Simulation summary

With PBE, we obtain for TiW2NbS8 in P3m1 an electronic density of states near the Fermi level (within about 0.4 eV) of 0.292 states/eV per atom.
Calculations on GaAlN2 in P3m1 (uniaxial [0001] strain of +1%) with LDA yield an effective mass of electrons of 0.27 mₑ.
Calculations on KNa7Ni2O6 in C2/m with PBE+U yield a unit-cell parameter a of 10.92 Å, a unit-cell parameter b of 4.344 Å, a c-axis length of 10.76 Å and an angle between the a and c axes of the conventional cell of 92.20 degrees.
With PBEsol, we obtain for WMoSSe3 in P3m1 (ε_biax = +1% in the (0001) plane) a computed VBM–CBM gap of 0.68 eV.
In experiments on unstrained YTaO4 (P2/c), the volume is 12.22 Å³/atom (diffraction). Calculations on yttrium tantalate in P2_1 (ε_biax = -0.5% in the (010) plane) with PBE yield an atomic volume of 12.1 Å³/atom.
Calculations on Pb2TiSnO6 in I4mm ((001) in-plane biaxial strain of +1.6%, no out-of-plane cell relaxation) with r²SCAN yield an effective mass of electrons of 0.35 mₑ.
Calculations on Sr2ZrTiO6 in Fm-3m (-3% uniaxial strain along [001]) with r²SCAN yield a ρ of 5.299 g/cm³, a ⟨d_NN⟩ of 2.121 Å, a minimum first-shell distance around Ti of 1.890 Å, a largest Ti–ligand distance in the first coordination shell of 1.973 Å and an average transverse strain of 0.667 %.
Calculations on Fe2Ni3 in R-3m with EAM (force field) yield a bulk elastic modulus of 187 GPa.